Calculated properties

1T-Te2Ti, uniaxially strained by +1.5% along [1-100] by HSE06+D3(BJ) → theoretical band gap 0.00 eV; vs experimental value: unstrained Te2Ti (P-3m1): band gap = 0 eV (metallic, no gap)